Simulation summary

| compound | symmetry | case | functional | maximum site-projected spin moment [Bohr magnetons] | experiment |
|---|---|---|---|---|---|
| rhombohedral CrInO3 | R3c | - | HSE06 | 2.893 | CrInO3 (Pnma): ordered moment = 2.5 μB (for Cr, 1.5 K, neutron powder diffraction) |
| Eu2Hg6Al | C2/m | - | PBE+U | 6.760 | - |
| orthorhombic FeCrAs2 | Pmc21 | - | PBE | 1.209 | - |
| vanadium(III) oxychloride | - | 2D sheet | PBE+U | 1.852 | - |